DFT-LDA run on CuAgCdGeTe4 (space group I-4) finished: calculated electronic band gap = 0.00 eV
PET-OMAD-S (machine-learned potential) run on CaAuP (space group Amm2) finished: volume per atom = 20.4 A^3/atom [lab value: CaAuP (P63/mmc): volume = 20.47 Å³/atom (diffraction)]
MACE-MPA-0 (machine-learned potential) run on Ba3Hg2Cd2As4 (space group P-3m1) (remark: without LO-TO splitting) finished: maximum zone-center phonon frequency (no LO-TO splitting) = 150 cm-1
LDA+U run on BNbO4 (space group I-4), keeping the BVO4 lattice finished: lowest zone-center optical phonon frequency (negative if imaginary) = 101.3 cm-1
DFT (PBEsol) run on In4AlPAs4 (space group Imm2) finished: lowest zone-center optical phonon frequency (negative if imaginary) = 43.78 cm-1
hybrid DFT (HSE06) run on HgCd2Zn3Te6 (space group P3m1) finished: calculated minimum direct band gap = 1.188 eV
MS2 run on BaV2O6 (space group C222) (remark: doubtful: it includes the strain energy of another functional's geometry) finished: formation enthalpy = -2.70 eV per atom [lab value: formation enthalpy = -2282 kJ/mol (298 K)]
rMS-RPBEl run on ordered AlAs0.4Sb0.6 (space group R3m) finished: harmonic mean of the directional hole effective masses = 0.239 m₀
PET-OMat-S (machine-learned potential) run on CsSnTe3 (space group P-1) finished: formation enthalpy = -0.51 eV per atom
DFT (PBEsol) run on CaZrIr2 (space group P4/mmm) finished: C44 = 61.38 GPa, Poisson's ratio from the Hill-averaged bulk and shear moduli = 0.312, longitudinal acoustic velocity (polycrystalline average) = 4.202 km s⁻¹, polycrystalline shear wave velocity = 2.194 km s⁻¹, Debye temperature (elastic) = 276.9 K
DFT (r2SCAN) run on molybdenum dinitride (space group P63/mmc) (remark: without LO-TO splitting) finished: maximum zone-center phonon frequency (no LO-TO splitting) = 1127 cm-1
DFT (r2SCAN) run on Cd2Zn3Al (space group R-3m) finished: density of electronic states g(E) within roughly 0.2 eV on either side of the Fermi level = 0.289 states/eV per atom, direction-averaged ω_p = 8.223 eV, in-plane Drude plasma frequency = 7.250 eV, intraband plasma frequency ω_p (E ∥ c) = 9.884 eV, ⟨ρλ⟩ (orientational average) = 9.743 10⁻¹⁶ Ω m², ρλ perpendicular to the c-axis = 12.02 10⁻¹⁶ Ω m²